trigonal Te in P3221, +1.2% uniaxial strain along [0001] by GGA-PBE -> lattice parameter a 4.484 Å, c-axis length 6.042 Å, ρ 6.042 g cm⁻³, average nearest-neighbor distance ⟨d_NN⟩ 2.896 Å, min. Te–1NN distance 2.896 Å, distance from Te to its farthest first-shell neighbor 2.896 Å [observed: unstrained Te (hexagonal, P3121): a = 4.457, c = 5.927 Å; unstrained Te (hexagonal-rhombohedral, metallic, P3121): density 6.24 g/cm³]
ordered AlAs₀.₇₅Sb₀.₂₅ in Amm2 by GGA-PBEsol -> ρ 3.857 g cm⁻³, lattice parameter a 4.106 Å, mean Al-site bond distance (CN = 4) 2.515 Å
Sc₂InAl₂N₅ in R-3m by GGA-PBEsol -> m_h* (harmonic average over directions) 0.616 m_0
VCrCl6, sheet, +3% biaxial strain in its plane by r²SCAN -> net magnetization 0.62 μ_B/atom
NbPtSi₂ in Pmmm by AM05 -> cell volume per atom 14.3 Å³ per atom
ordered Hf₀.₅Zr₀.₅N in P-6m2, biaxial ε_∥ = +0.8%, (0001) plane by TPSS -> average DOS within approximately ±0.2 eV of the Fermi level 0.247 states/eV per atom
ordered WS₁.₅Se₀.₅ in P-6m2 by PET-MAD-S 1.6 (machine-learned potential) (remark: doubtful: it includes the strain energy of another functional's geometry) -> formation enthalpy -0.84 eV/atom
Ca₂FeH₆ in Fm-3m, in the Ca₂OsH₆ lattice by MACE-MPA-0 (machine-learned potential) -> incompressibility 35 GPa
InBNSb in P3m1, biaxial ε_∥ = +2.4%, (0001) plane by r²SCAN -> lowest q = 0 optical phonon frequency ν_opt (minus sign if imaginary) 63.15 cm^-1
8H-SiC, (10-10) plane strained biaxially by +3%, remaining dimensions unchanged by GFN1-xTB (tight binding) -> effective mass of electrons 0.56 m_0 [observed: unstrained SiC (phase not stated): electron mass 0.6 m_e (mean value)]
NbMo₂CrN₄ in P2/m by PET-OMat-S (machine-learned potential) -> incompressibility 302 GPa
SnGeO4 in P321, at 0.5 GPa by SCAN -> calculated E_g (direct) 2.812 eV
ordered W₀.₂₅Mo₀.₇₅O₃ in Pm by WC -> calculated band gap 1.30 eV
GeSi₂N₄ in Cc by mBJ (remark: doubtful) -> m_h* (harmonic average over directions) 1.536 m_0
C₇Si in P3m1 by PET-OMAD-S (machine-learned potential) -> incompressibility 331 GPa
FeCo2Si in Fm-3m, +1% biaxial strain in the (001) plane by GGA-PBEsol (remark: doubtful) -> average DOS within approximately ±0.2 eV of the Fermi level 0.879 states/eV per atom, spin polarisation of the electronic states near the Fermi level -57.21 %
Bi2TiAlO6 in I4/m, at 3 GPa by PET-OMAD-S (machine-learned potential) -> cell volume per atom 11.2 Å³ per atom
Pt₃Pd₅Si₄ in P3m1 by GGA-PBE (remark: doubtful: it includes the strain energy of another functional's geometry) -> formation enthalpy -0.57 eV/atom
WCr₃O₈ in Pm by GGA-PBE (remark: doubtful: the k-mesh, or the interpolation on it, may be too coarse) -> net magnetization 0.62 μ_B/atom
ordered Ge₁.₅Si₁.₅N₄ in Pm, biaxial ε_∥ = +0.75%, (001) plane by HSE06@PBE -> calculated band gap 4.76 eV
PbSnSSe in Amm2 by rev-vdW-DF2 -> lattice parameter a 4.288 Å, unit-cell parameter b 4.210 Å, c-axis length 11.73 Å, ρ 6.853 g cm⁻³, average nearest-neighbor distance ⟨d_NN⟩ 2.725 Å
cubic Mn₃Ga in Fm-3m, biaxial ε_∥ = -1%, (001) plane by GGA-PBE (remark: not the ground state) -> net magnetization 0.97 μ_B/atom [observed: Mn3Ga (cubic D0_3, Fm-3m): saturation moment per atom 0.133 μB (film, 300 K, on V-buffered MgO, possible atomic disorder)]
Zr₃NbTi₄Si₈ in Pmm2 by PET-MAD-S 1.6 (machine-learned potential) -> cell volume per atom 16.2 Å³ per atom
Ta3Si5 in Pmmm, on the lattice of Ta3As5 by GGA-PBE -> average DOS within approximately ±0.2 eV of the Fermi level 0.775 states/eV per atom
Cu3Au-type Pt₃Sn, biaxial ε_∥ = -2.25%, (110) plane by GGA-PBE -> cell volume per atom 16.7 Å³ per atom [observed: unstrained Pt3Sn (Pm-3m): volume 16.00 Å³/atom (diffraction)]
alpha-Si₃N₄ in P31c, (10-10) plane strained biaxially by +2.4%, remaining dimensions unchanged by GGA-PBE -> energy difference ΔE with respect to the unstrained lattice 19.44 meV per atom, mean biaxial stress (tension positive) 11.83 GPa
NiCuAl in P3m1 by PET-OMat-S (machine-learned potential) -> formation enthalpy -0.15 eV/atom
InAlAsSb in Pmm2, biaxial ε_∥ = +0.5%, (001) plane by GGA-PBE (remark: without LO-TO splitting) -> highest phonon wavenumber at q = 0 (without LO–TO splitting) 314 cm^-1
LaCuOSe in P4/nmm, +2% biaxial strain in the (110) plane, other dimensions held by GGA-PBE -> calculated band gap 1.29 eV [observed: unstrained LaCuOSe (P4/nmm): band gap 2.82 eV]
ordered In₀.₅Al₀.₅N in P3m1, uniaxially strained by +0.5% along [0001] by GGA-PBE -> cell volume per atom 13.4 Å³ per atom
Na₆CdBr₈ in Fm-3m by PET-OMAD-S (machine-learned potential) -> incompressibility 17 GPa
Mg₁₄SnSb in Amm2, biaxial ε_∥ = -0.8%, (001) plane by GGA-PBEsol (remark: doubtful) -> energy difference ΔE with respect to the unstrained lattice 0.879 meV per atom